α-Si₃N₄, Hᵢ⁰, 28-atom cell / DFT-PBEsol / largest shift of a host atom 0.251 Å
NiAs-type CrSb (space group P6₃/mmc) / DFT-PBE / formation energy 0.1 eV per atom; vs lab value: formation enthalpy -5.999 kJ/mol (powder, 298 K, high-temperature direct synthesis calorimetry)
B20 CoSi (space group P213), (001) surface, 8.8 Å film / WC (remark: doubtful: it includes the strain energy of another functional's geometry) / surface energy 2.3 J/m²
trigonal Cd₃SSeTe (space group P3m1), Se_S⁰ (site 2 of 2), 36-atom cell / DFT-PBE / calculated gap between filled and empty levels 0.000 eV
tetragonal TiZrCN (space group P4mm), B_C (next to 5 Ti and 1 Zr), 1 in 8 / SCAN / density of states within about 0.4 eV of the Fermi level 0.229 states/eV per atom
rhombohedral In₂CTe(112̄0) (space group R3m), 5.9 Å film / DFT-PBEsol / mean distance to the nearest neighbour 2.323 Å / distance between the film's outermost nuclei 4.723 Å / shortest distance between two atoms 2.113 Å
orthorhombic tridymite (SiO₂) (space group C222₁), (110) surface plane, 4.4 Å film / DFT-PBE (remark: doubtful: it includes the strain energy of another functional's geometry) / surface energy 0.6 J/m²; vs lab value: SiO2 (amorphous): mean surface energy 0.26 J/m² (296 K, total surface energy (enthalpy), heat of solution)
orthorhombic ordered AlP₀.₂₅As₀.₇₅ (space group Amm2), Asᵢ⁰, 64-atom cell, from the pure elements / PET-OMat-S (machine-learned potential) / formation energy 3.1 eV
tetragonal TiRu₂Al (space group P4/mmm) / DFT-PBEsol / volume 14 Å³ per atom
tetragonal Re₂Al (space group I4/mmm), V_Re⁰, 27-atom cell, Al-rich / DFT-PBEsol / formation energy 2.7 eV
NbB2 (space group Cmmm) / WC / density of states within about 0.4 eV of the Fermi level 0.322 states/eV per atom
tetragonal ordered Sn₀.₁₂₅Ge₀.₁₂₅Si₀.₇₅ (space group P4̄2m), In_Sn, 1 in 4 / DFT-PBEsol / substitution energy 0.7 eV